* CdInAlTe4 (#82): r2SCAN+rVV10 electron DOS mass 0.20 mₑ, electron effective mass in the lightest direction 0.18 mₑ, effective electron mass mn* in the direction of largest mass 0.28 mₑ, splitting between the lowest and next conduction bands at the conduction band minimum 0.91 eV, valence-band DOS effective mass 1.61 mₑ, hole effective mass in the lightest direction 0.47 mₑ
* Li3MgZn2Sb3 (Imm2): DFT (r2SCAN) electron DOS mass 0.67 mₑ, electron effective mass in the lightest direction 0.27 mₑ, effective electron mass mn* in the direction of largest mass 0.36 mₑ, splitting between the lowest and next conduction bands at the conduction band minimum 0.26 eV, valence-band DOS effective mass 1.02 mₑ, hole effective mass in the lightest direction 0.33 mₑ
* Cd2AsI (I-42d): r2SCAN+rVV10 electron DOS mass 0.11 mₑ, electron effective mass in the lightest direction 0.11 mₑ, effective electron mass mn* in the direction of largest mass 0.13 mₑ, splitting between the lowest and next conduction bands at the conduction band minimum 1.70 eV, valence-band DOS effective mass 3.03 mₑ, hole effective mass in the lightest direction 0.62 mₑ
* Si7PH7 (#1): r2SCAN+rVV10 electron DOS mass 1.80 mₑ, electron effective mass in the lightest direction 0.14 mₑ, effective electron mass mn* in the direction of largest mass 10.22 mₑ, splitting between the lowest and next conduction bands at the conduction band minimum 0.54 eV, valence-band DOS effective mass 0.94 mₑ, hole effective mass in the lightest direction 0.16 mₑ
* LiSr2Be(B2O5)(BO3) (#14): DFT (r2SCAN) electron DOS mass 0.56 mₑ, electron effective mass in the lightest direction 0.52 mₑ, effective electron mass mn* in the direction of largest mass 0.64 mₑ, splitting between the lowest and next conduction bands at the conduction band minimum 1.14 eV, valence-band DOS effective mass 14.93 mₑ, hole effective mass in the lightest direction 8.67 mₑ
* Ga6P5SCl (#31): r2SCAN+D4 electron DOS mass 1.85 mₑ, minimum CB to CB+1 separation ΔE_min around the CBM 0.00 eV, electron effective mass in the lightest direction 0.39 mₑ, effective electron mass mn* in the direction of largest mass 41.23 mₑ, splitting between the lowest and next conduction bands at the conduction band minimum 0.02 eV, valence-band DOS effective mass 0.56 mₑ
* Zn2P2S6 (zinc hexathiohypodiphosphate) (#12): DFT (r2SCAN) electron DOS mass 0.39 mₑ, electron effective mass in the lightest direction 0.26 mₑ, effective electron mass mn* in the direction of largest mass 0.93 mₑ, splitting between the lowest and next conduction bands at the conduction band minimum 1.32 eV, valence-band DOS effective mass 2.04 mₑ, hole effective mass in the lightest direction 0.54 mₑ
* Bi3O2SCl3 (#99): r2SCAN+rVV10 electron DOS mass 1.04 mₑ, electron effective mass in the lightest direction 0.19 mₑ, effective electron mass mn* in the direction of largest mass 40.18 mₑ, splitting between the lowest and next conduction bands at the conduction band minimum 0.38 eV, valence-band DOS effective mass 0.94 mₑ, hole effective mass in the lightest direction 0.13 mₑ
* zinc blende ZnS: DFT (r2SCAN) electron DOS mass 0.199 mₑ, electron effective mass in the lightest direction 0.205 mₑ, effective electron mass mn* in the direction of largest mass 0.205 mₑ, splitting between the lowest and next conduction bands at the conduction band minimum 4.16 eV, valence-band DOS effective mass 2.221 mₑ, hole effective mass in the lightest direction 0.757 mₑ; vs measured: electron mass = 0.34 m_e (zincblende, average mass at zone centre), hole mass = 0.59 m_e (zincblende, 300 K)
* 2H-molybdenum(IV) selenide: r2SCAN+D4 electron DOS mass 3.56 mₑ, minimum CB to CB+1 separation ΔE_min around the CBM 0.00 eV, electron effective mass in the lightest direction 0.62 mₑ, effective electron mass mn* in the direction of largest mass 1.26 mₑ, splitting between the lowest and next conduction bands at the conduction band minimum 0.69 eV, valence-band DOS effective mass 0.91 mₑ; vs measured: MoSe2 (1H monolayer, P63/mmc): electron mass = 0.8 m_e (monolayer, temperature dependence of Shubnikov-de Haas oscillation amplitude)
* Rb2MnCl4 (I4/mmm): r2SCAN+rVV10 electron DOS mass 9.23 mₑ, electron effective mass in the lightest direction 5.42 mₑ, splitting between the lowest and next conduction bands at the conduction band minimum 0.14 eV, valence-band DOS effective mass 4.79 mₑ, hole effective mass in the lightest direction 5.55 mₑ, mh* along the heaviest direction 5.95 mₑ
* CuTe2I (P21/c): r2SCAN+rVV10 electron DOS mass 1.47 mₑ, electron effective mass in the lightest direction 0.72 mₑ, effective electron mass mn* in the direction of largest mass 3.53 mₑ, splitting between the lowest and next conduction bands at the conduction band minimum 0.55 eV, valence-band DOS effective mass 5.30 mₑ, hole effective mass in the lightest direction 1.09 mₑ
* 2H-tungsten telluride: r2SCAN+rVV10 electron DOS mass 1.55 mₑ, electron effective mass in the lightest direction 0.45 mₑ, effective electron mass mn* in the direction of largest mass 0.49 mₑ, splitting between the lowest and next conduction bands at the conduction band minimum 0.71 eV, valence-band DOS effective mass 1.20 mₑ, hole effective mass in the lightest direction 0.57 mₑ
* MnSiP2 (manganese silicon diphosphide) (#122): r2SCAN+rVV10 electron DOS mass 1.35 mₑ, electron effective mass in the lightest direction 1.03 mₑ, effective electron mass mn* in the direction of largest mass 1.62 mₑ, splitting between the lowest and next conduction bands at the conduction band minimum 0.16 eV, valence-band DOS effective mass 4.03 mₑ, hole effective mass in the lightest direction 1.41 mₑ
* NaMn2AuAs2 (#107): r2SCAN+rVV10 electron DOS mass 1.36 mₑ, electron effective mass in the lightest direction 0.54 mₑ, effective electron mass mn* in the direction of largest mass 2.51 mₑ, splitting between the lowest and next conduction bands at the conduction band minimum 1.08 eV, valence-band DOS effective mass 0.71 mₑ, hole effective mass in the lightest direction 0.30 mₑ
* La2FePdO6 (#12): DFT (r2SCAN) electron DOS mass 1.08 mₑ, electron effective mass in the lightest direction 0.41 mₑ, effective electron mass mn* in the direction of largest mass 16.1 mₑ, splitting between the lowest and next conduction bands at the conduction band minimum 1.09 eV, valence-band DOS effective mass 1.15 mₑ, hole effective mass in the lightest direction 0.40 mₑ